Formula, Space group, Case, expt., Method, Remark, Result
rutile GeO2, P42/mnm, -, -, MACE-MPA-0 (machine-learned potential), -, lowest optical phonon at the zone centre (negative if imaginary) 159.7 cm⁻¹
C54 TiSi2, -, +1.2% strain applied along the [001] axis, -, SCAN+rVV10, doubtful, energy relative to the unstrained cell 2.391 meV/atom
BiGaS, C2/m, -, -, r2SCAN+D3(BJ), -, lattice constant a 12.08 Å; lattice constant b 3.891 Å; lattice constant c 7.439 Å; density 6.355 g/cm³; mean distance to the nearest neighbour 2.473 Å; mean distance from Ga to its 4 nearest neighbours 2.465 Å
Cu3O, P-31m, -, -, HSE, -, lowest optical phonon at the zone centre (negative if imaginary) 104.0 cm⁻¹
Ba4SiGeS4Se4, Pm, +0.75% strain applied along the [010] axis, -, HSE, -, computed band gap 3.2 eV
Ti2Ru3RhAl2, I-4m2, -, -, PET-MAD-S 1.6 (machine-learned potential), -, bulk modulus 188 GPa
Lu2BaO4, Fd-3m, -, -, r²SCAN, -, computed band gap 3.4 eV
RbCsHBr, R3m, -, -, DD-PBE0+SOC, -, computed band gap 5.8 eV
NbO, R-3m, -, NbO (Pm-3m): volume = 12.44 Å³/atom (diffraction), rev-vdW-DF2, -, volume 11 Å³/atom
Ag3Rb2FrAs2, R-3m, -, -, GGA-PBEsol, -, computed smallest direct gap 1.157 eV
Al2In3P2As3, R3m, -, -, GFN1-xTB (tight binding), without LO-TO splitting, top optical phonon 404 cm-1
CsLi2Cl2I, P21/m, -, -, HSE, -, computed band gap 5.9 eV
HfIrSi2, Pmn21, -, -, PET-OMat-S (machine-learned potential), -, shear modulus (Hill average) 53.51 GPa; Young's modulus (Hill average) 145.7 GPa; Poisson's ratio (Hill average) 0.362; longitudinal speed of sound in a polycrystal 4.617 km/s; transverse speed of sound in a polycrystal 2.149 km/s; elastic Debye temperature 290.2 K
Zn2PdHf, P4/mmm, -, -, HISS, without LO-TO splitting, top optical phonon 198 cm-1
ZnRhRuZr, Pmmm, -, -, SG4, -, density of states within about 0.2 eV of the Fermi level 0.592 states/eV per atom; mean Fermi velocity 3.812 10⁵ m/s
delafossite AlCuO2, R-3m, under biaxial strain of +3% in the (10-10) plane, -, HSE06+BSE, -, energy of the lowest bright exciton 3.520 eV; refractive index at 589 nm with excitons 2.469
Ga2Nb3, P4/mbm, -, -, AM05, -, density of states within about 0.2 eV of the Fermi level 0.418 states/eV per atom
Ba3In4O9, R3, -, -, r²SCAN, -, computed smallest direct gap 2.326 eV
Ta2VB4, Immm, -, -, HSE, -, energy of formation -0.8 eV/atom
NbTaMg4N6, C2, -, -, MN15-L, -, mean electron mass 0.60 m_e
B5P3AsSb, R3m, shear strain of +1.8% between the [1-100] and [0001] directions, -, PBE0, -, computed band gap 1.4 eV
Bi2CdSrCs2, P-4m2, at the lattice parameters of Cs2SrMgBi2, -, r²SCAN, without LO-TO splitting, top optical phonon 137 cm-1
Cu2Au5Hg, I4/mmm, -, -, r²SCAN, doubtful: the cell and its end members may not have kept one structure, energy of mixing from Au3Cu and Hg3Cu in the Pm-3m structure -4.607 meV/atom
CaNaCs2F6, Fm-3m, at p = 6 GPa, -, HSE, -, density of states within about 0.2 eV of the Fermi level 1.435 states/eV per atom
GaK2BC2, C2/m, -, -, r²SCAN, -, energy of formation 0.3 eV/atom
Lu3Ba, P4/mmm, -, -, LAK, doubtful: it includes the strain energy of another functional's geometry, energy of formation 0.3 eV/atom
Ag5ZnHf6, Cmm2, -, -, DFT-LDA, -, density of states within about 0.4 eV of the Fermi level 0.501 states/eV per atom
PdZr2Sb3, P-4m2, -, -, HISS, -, density of states within about 0.2 eV of the Fermi level 0.334 states/eV per atom
CTe2, Ibam, -, -, optB88-vdW, without LO-TO splitting, top optical phonon 1015 cm-1
AgCuTi4, P4/mmm, -, -, r²SCAN, -, volume 16 Å³/atom
Sc2As, P-62m, -, -, r²SCAN, doubtful, phonon-limited resistivity at 300 K 153 μΩ cm
Mn3Pt2, P4/mmm, -, -, PBEsol+DMFT, not the ground state, largest lasting moment of a d shell in the paramagnet 3.851 μB; largest instantaneous moment of a d shell 3.967 μB